C15 Zn2Zr in Fd-3m was studied in SevenNet-0 (machine-learned potential), where its volume equals 17.0 Å³/atom. As measured, Zn2Zr (Fd-3m) has a volume of 16.86 Å³/atom (diffraction). CoLiNbO4 in P4322 was studied in optB88-vdW, where its net magnetic moment equals 0.43 μB/atom. Within GGA-PBEsol, MoW in Cmme (at 3 GPa) is found to have a volume of 15.4 Å³/atom. GeBi3SbSe7 in P3m1 was studied in rev-vdW-DF2 (remark: doubtful: the gap is so narrow that the bands may be inverted), where its hole mass (harmonic mean over directions) equals 0.159 m_e. Within r²SCAN, Nb6CN2 in P-3m1 (-2% biaxial strain in the (0001) plane) is found to have an energy relative to the unstrained cell of 14.48 meV/atom and a mean in-plane stress, positive in tension of -8.362 GPa. Mg2SiO4 in Fd-3m (+1% uniaxial strain along [001]) was studied in GGA-PBEsol, where its density equals 3.529 g/cm³, its mean distance to the nearest neighbour equals 1.785 Å, its shortest distance from O to its first shell of neighbours equals 1.675 Å, its longest distance from O to its first shell of neighbours equals 1.675 Å and its mean transverse strain equals -0.248 %. In experiments on unstrained Mg2SiO4 (ringwoodite, Fd-3m), the density is 3.56 g/cm³. SSe7W4 in P3m1 (-2% biaxial strain in the (0001) plane) was studied in PBE+D3(BJ), where its energy relative to the unstrained cell equals 13.17 meV/atom and its mean in-plane stress, positive in tension equals -5.351 GPa. Within LDA, Ta4PtAl11 in C222 is found to have a density of 8.245 g/cm³, a mean distance to the nearest neighbour of 2.660 Å, a lattice constant a of 5.351 Å, a lattice constant b of 8.519 Å, a lattice constant c of 10.74 Å and a mean distance from the Pt site to its 12 nearest neighbours of 2.787 Å. Within GGA-PBEsol, CdLiP in F-43m (on the lattice of LiZnP) is found to have a static dielectric constant of 13.0. InGa2N3 in P63mc was studied in PET-OMat-S (machine-learned potential), where its volume equals 13.2 Å³/atom. Co7Mn in P4/mmm was studied in MEAM (force field) (remark: without LO-TO splitting), where its highest zone-center phonon frequency equals 262 cm-1. MgO2Zn in P4/mmm (-0.8% uniaxial strain along [110]) was studied in GGA-PBEsol, where its theoretical band gap equals 1.61 eV. Experimentally, Mg0.5Zn0.5O (alloy) has a band gap of 4.5 eV (film, metastable solid solution). LaLuMgO4 in I4mm was studied in MACE-MPA-0 (machine-learned potential) (remark: without LO-TO splitting), where its highest zone-center phonon frequency equals 761 cm-1. Within MACE-MPA-0 (machine-learned potential), OSn6 in P-31c is found to have a volume of 23.9 Å³/atom. Within GGA-PBE, Co7Pd3 in P3m1 (+1% uniaxial strain along [1-100], other dimensions held) is found to have a net magnetic moment of 1.32 μB/atom. Sr2TiFeO6 in Fm-3m (on the lattice of Sr2RuFeO6) was studied in GGA-PBEsol (remark: doubtful), where its longitudinal speed of sound in a polycrystal equals 7.325 km/s, its transverse speed of sound in a polycrystal equals 4.336 km/s and its elastic Debye temperature equals 632.1 K. InLi2Sb in P4/mmm was studied in GGA-PBEsol (remark: without LO-TO splitting), where its highest zone-center phonon frequency equals 284 cm-1. Within GGA-PBEsol, delta′-NNb in P63/mmc is found to have a density of states within about 0.2 eV of the Fermi level of 0.208 states/eV per atom, a mean Fermi velocity of 4.581 10⁵ m/s, a Drude plasma energy (mean over directions) of 3.388 eV, a Drude plasma energy (in the basal plane) of 3.180 eV, a Drude plasma energy (along c) of 3.768 eV and a resistivity times mean free path, ρλ (mean over directions) of 21.18 10⁻¹⁶ Ω m². Experiment gives NNb (Fm-3m) a plasma energy of 10.6 eV (film, ellipsometry), a plasma energy of 7.17 eV (film, 295 K, Drude-Lorentz fit to published optical spectra) and a plasma energy of 9.15 eV (film, Drude-Lorentz fit to a published dielectric function). FeLaO3 in Pm-3m was studied in GGA-PBEsol, where its lattice constant a equals 3.808 Å, its density equals 7.303 g/cm³ and its mean distance to the nearest neighbour equals 2.061 Å. Experimentally, FeLaO3 (perovskite, Pnma) has a density of 6.631 g/cm³ (from unit-cell volume). Within PET-OMAD-S (machine-learned potential), GeSi in R-3m is found to have a volume of 21.2 Å³/atom. CoIrRuTa in Pmmm was studied in GGA-PBEsol, where its volume equals 13.6 Å³/atom. Within GGA-PBEsol, MoTiN2 in P4/mmm is found to have an elastic constant C13 of 161.2 GPa, an elastic constant C33 of 644.9 GPa, an elastic constant C44 of 105.6 GPa, a Poisson's ratio (Hill average) of 0.320, a longitudinal speed of sound in a polycrystal of 8.307 km/s and a transverse speed of sound in a polycrystal of 4.276 km/s. Within PET-OMat-S (machine-learned potential), CuGeSTe in R3m is found to have a bulk modulus of 67 GPa. Within GGA-PBEsol, SiTi2 in Fd-3m is found to have a density of 4.078 g/cm³, a mean distance to the nearest neighbour of 2.476 Å, a lattice constant a of 9.309 Å and a mean distance from the Si site to its 6 nearest neighbours of 2.476 Å. Within GGA-PBEsol, a sheet of HfPtS2Se2 (+1.6% biaxial strain in its plane) is found to have a mean electron effective mass of 0.41 m_e. CGe2Sn in P3m1 was studied in r2SCAN+rVV10, where its density of states within about 0.2 eV of the Fermi level equals 0.355 states/eV per atom and its mean Fermi velocity equals 7.472 10⁵ m/s. Within PET-OMAD-S (machine-learned potential), Si2TaV in Pmmm (at 10 GPa) is found to have a volume of 13.3 Å³/atom. Ba2O9SrZr3 in Cmmm was studied in GGA-PBE (remark: doubtful), where its hole mass (harmonic mean over directions) equals 1.225 m_e. InHF2 in P4/mmm (-2.4% biaxial strain in the (001) plane) was studied in GGA-PBEsol, where its mean electron effective mass equals 0.29 m_e. Within GGA-PBEsol, Cd2SSe in P-6m2 (+1.2% biaxial strain in the (0001) plane) is found to have a volume of 21.7 Å³/atom. Within PET-OMat-S (machine-learned potential), 8H-SZn in P63mc (-1.2% biaxial strain in the (0001) plane) is found to have a volume of 19.9 Å³/atom. In the lab, unstrained SZn (8-layer polytype, P63mc) shows a volume of 19.71 Å³/atom (diffraction). HfSe4Zr in P-3m1 (+2% biaxial strain in the (0001) plane, other dimensions held) was studied in PET-OMAD-S+D3(BJ) (machine-learned potential), where its energy relative to the unstrained cell equals 7.230 meV/atom and its mean in-plane stress, positive in tension equals 2.524 GPa.